Computed values

Q: What does PET-OMAD-S (machine-learned potential) give for delta-WN?
A: The volume per atom is 10.1 Å³/atom.
In the lab, it shows a volume of 10.23 Å³/atom (diffraction).

Task: estimate the HSE06 result for BaAu2 (space group P6/mmm).
Answer: volume per atom 28.8 Å³/atom
In experiments on it, the volume is 27.44 Å³/atom (diffraction).

Q: What does HSE06 give for Y6CoO12 (space group R-3)?
A: The volume per atom is 13.0 Å³/atom.

Task: estimate the HSE06 result for hexagonal Mg3BN3 (under biaxial strain of -2% in the (0001) plane).
Answer: volume per atom 12.0 Å³/atom
In the lab, unstrained Mg3BN3 (P63/mmc) shows a volume of 12.46 Å³/atom (diffraction).

Q: What does PBEsol give for Ba2SnS3 (space group C2/c)?
A: The volume per atom is 29.5 Å³/atom.

Q: What does r2SCAN give for MnFe (space group Pmmn)?
A: The volume per atom is 10.1 Å³/atom.

Task: estimate the PBEsol result for AgBC4P3N (space group R3m).
Answer: volume per atom 24.2 Å³/atom

Task: estimate the PET-MAD-S 1.6 (machine-learned potential) result for Ga2SbTe2Se2 (space group Cm).
Answer: volume per atom 30.5 Å³/atom

Task: estimate the r2SCAN result for Ag4AuSn (space group C2).
Answer: volume per atom 18.3 Å³/atom

Q: What does HSE06 give for ScZrSiGeAs2 (space group Pmm2)?
A: The volume per atom is 18.5 Å³/atom.

Q: What does LDA give for PS (space group C2/c) (under 4 GPa pressure)?
A: The volume per atom is 17.9 Å³/atom.
In the lab, PS (C2/c) at ambient pressure shows a volume of 23.57 Å³/atom (diffraction).

Q: What does r2SCAN give for K2RbTlI4 (space group P2/m)?
A: The volume per atom is 45.9 Å³/atom.

Q: What does r2SCAN+D3(BJ) give for 1T-HfSe2?
A: The volume per atom is 25.2 Å³/atom.

Q: What does HSE06 give for Pt5Si (space group P-1)?
A: The volume per atom is 15.0 Å³/atom.

Q: What does PBEsol give for TiAl (space group Fd-3m)?
A: The volume per atom is 16.0 Å³/atom.

Q: What does r2SCAN give for InB4P5 (space group R3m)?
A: The volume per atom is 14.3 Å³/atom.

Task: estimate the LDA result for beta-InSe (space group P63/mmc) (-0.5% [11-20] uniaxial strain).
Answer: volume per atom 28.4 Å³/atom

Task: estimate the PET-OMat-S (machine-learned potential) result for In4Al2PSb5 (space group P3m1) (+3% biaxial strain in the (0001) plane).
Answer: volume per atom 34.1 Å³/atom

Q: What does HSE06 give for Sr3SSe2 (space group P-3m1)?
A: The volume per atom is 29.7 Å³/atom.

Task: estimate the HSE06+D3(BJ) result for CeHCl2 (space group P63/mmc).
Answer: volume per atom 21.0 Å³/atom

Task: estimate the PBEsol result for La2Ag2ZnHgGa4 (space group C222).
Answer: volume per atom 20.4 Å³/atom

Q: What does r2SCAN+D3(BJ)-ATM give for FrLaO2 (space group P63/mmc)?
A: The volume per atom is 21.7 Å³/atom.

Task: estimate the rev-vdW-DF2 result for GaAl2As2Sb (space group Cm).
Answer: volume per atom 25.3 Å³/atom

Task: estimate the mBEEF result for hexagonal CdSe (under biaxial strain of +1% in the (10-10) plane).
Answer: volume per atom 29.6 Å³/atom
Measurements on unstrained CdSe (P63mc) find a volume of 28.05 Å³/atom (diffraction).